First-principles data

| Crystal | Space group | Case | Theory | Remark | Result | expt. |
|---|---|---|---|---|---|---|
| NbWSe2Te2 | P3m1, #156 | - | DFT-LDA | doubtful: it includes the strain energy of another functional's geometry | formation energy -0.49 eV/atom | - |
| WMoN2 | P-3m1 | +1.6% biaxial strain in the (10-10) plane | WC | - | volume 10.2 Å³/atom | - |
| intermetallic NiCu | C2/m, #12 | under +3.6% shear between [001] and [010] | DFT (PBE) | - | net magnetic moment 0.09 μB/atom | - |
| intermetallic CaZrPd4Bi2 | R-3m, #166 | pressure: 8 GPa | DFT (PBEsol) | - | calculated band gap 0.00 eV | - |
| merenskyite (PdTe2) | - | - | rev-vdW-DF2 | - | lattice constant a 4.074 Å; lattice constant c 5.154 Å; density 8.107 g/cm³; mean distance to the nearest neighbour 2.726 Å | a = 4.037, c = 5.132 Å (merenskyite), density = 8.3 g/cm³ (Cd(OH)2 (C6) type, single crystal, X-ray density) |
| tantalum niobium vanadium nitride Ta2Nb2VN5 | Imm2, #44 | pressure: 6 GPa | DFT (PBE) | - | density of states within about 0.2 eV of the Fermi level 0.424 states/eV per atom | - |
| A-type Y2O3 | P-3m1 | - | DFT (PBEsol) | - | elastic constant C33 182.3 GPa; elastic constant C44 87.57 GPa; Poisson's ratio (Hill average) 0.347; longitudinal speed of sound in a polycrystal 6.234 km/s; transverse speed of sound in a polycrystal 3.014 km/s; elastic Debye temperature 426.2 K | Y2O3 (Ia-3): Poisson's ratio = 0.295 (293 K), longitudinal speed of sound = 6.876 km/s (polycrystal, 99.99% dense, ultrasonic pulse-echo); Y2O3 (cubic, Ia-3): transverse speed of sound = 3.609 km/s (polycrystal, 298 K, resonance), Debye temperature = 465 K (single crystal) |
| intermetallic Li4Mg | C2/m, #12 | - | MACE-MPA-0 (machine-learned potential) | - | volume 20.4 Å³/atom | - |
| Ga6P4AsSb | Cm, #8 | - | SevenNet-0 (machine-learned potential) | - | formation energy -0.34 eV/atom | - |
| TaW6 | C2/m | -1.2% biaxial strain in the (001) plane | DFT (PBEsol) | doubtful: the k-mesh, or the interpolation on it, may be too coarse | density of states within about 0.2 eV of the Fermi level 0.400 states/eV per atom | - |
| FePtPdNi | Pmmm | - | WC | - | volume 13.2 Å³/atom | - |
| LuCuSn | P63mc | +1.6% biaxial strain in the (10-10) plane | DFT (r2SCAN) | - | volume 20.9 Å³/atom | - |
| scandium gallium nitride ScGaN2 | P4/mmm, #123 | - | MS2 | doubtful: it includes the strain energy of another functional's geometry | formation energy -1.00 eV/atom | - |
| MnNiB2P2 | Pm, #6 | (010)-plane biaxial strain: -2.4% | MACE-MPA-0 (machine-learned potential) | - | energy relative to the unstrained cell 10.59 meV/atom; mean in-plane stress, positive in tension -6.737 GPa | - |
| In4Ga4SSe7 | Pm, #6 | -2.4% [010] uniaxial strain | r²SCAN+D3(BJ) | - | longest distance from In to its first shell of neighbours 2.616 Å; mean transverse strain 0.590 % | - |
| B4NPAs2 | R3m | - | DFT (PBEsol) | - | lattice constant a 3.169 Å; lattice constant c 30.89 Å; density 4.415 g/cm³; mean distance to the nearest neighbour 1.855 Å | - |